Formula  Space group  Case  expt.  Theory  Remark  Result
La4YSe5(110)  I4/mmm  6.0-Å-thick slab  -  DFT (PBEsol)  -  N(E) within ~0.2 eV of EF 0.459 states/eV per atom
fcc Pt  -  -  band gap 0 eV (a metal, no gap)  HSE06 hybrid DFT  -  computed bandgap energy 0.0 eV
Ta3W3Mo  R3m  Re substituting for Mo, 1 in 4  -  DFT (PBEsol)  -  substitution energy -0.4 eV
LaYP2  P4/mmm  neutral La vacancy, relative to the pure elements, supercell of 32 atoms  -  DFT (PBEsol)  -  formation energy 7.0 eV
Ca4PBr5(010)  C2/m  8.3-Å-thick slab  -  HSE06 hybrid DFT  -  computed bandgap energy 2.5 eV
Zn2SeTe  P1  I substituting for Se (site 1 of 2), 1 in 8  undoped ZnSe0.5Te0.5 (alloy, F-43m): band gap 2.12 eV  HSE06 hybrid DFT  -  computed largest Eg near the Fermi energy 1.948 eV; computed HOMO-LUMO gap 0.000 eV
Rh2Cu5  P-1  neutral Cu vacancy (next to 9 Cu and 3 Rh), 28-site supercell, μ_Cu at the Cu-rich limit  -  DFT (PBEsol)  -  formation energy 1.5 eV
Ga2V2O7(010)  C2/m  8.5-Å-thick slab  -  HSE06 hybrid DFT  -  valence band maximum below the vacuum level 6.4 eV
ScSi  P21/m  -  -  r2SCAN meta-GGA  -  mean atomic volume 18 Å³/atom
CrRh(110)  P4/mmm  7.4-Å-thick slab  -  r2SCAN meta-GGA  -  net magnetization 1.8 μ_B/atom
Ti2Ru3Ni2Al3  C2/m  -  -  HSE06 hybrid DFT  doubtful: it includes the strain energy of another functional's geometry  enthalpy of formation -0.8 eV atom⁻¹
VHfTaC3  I4mm  (100) surface, 7.8 Å film  -  PET-MAD-S 1.6 (machine-learned potential)  -  surface energy 3.5 J m⁻²
ScRh2Pt  P4/mmm  -  -  HSE06 hybrid DFT  -  stiffness matrix element C33 318.6 GPa; stiffness matrix element C44 145.8 GPa; polycrystalline Poisson's ratio ν (Hill average) 0.273
CoNi3  P-6m2  -  -  DFT (PBEsol)  -  mean atomic volume 10 Å³/atom
TiAlV2C4(010)  C2/m  4.4-Å-thick slab  -  HSE06 hybrid DFT  -  computed bandgap energy 0.0 eV
Ge2SeTe  Pmc2_1  -  -  DFT-LDA  -  hole effective mass (harmonic mean over directions) 0.413 m₀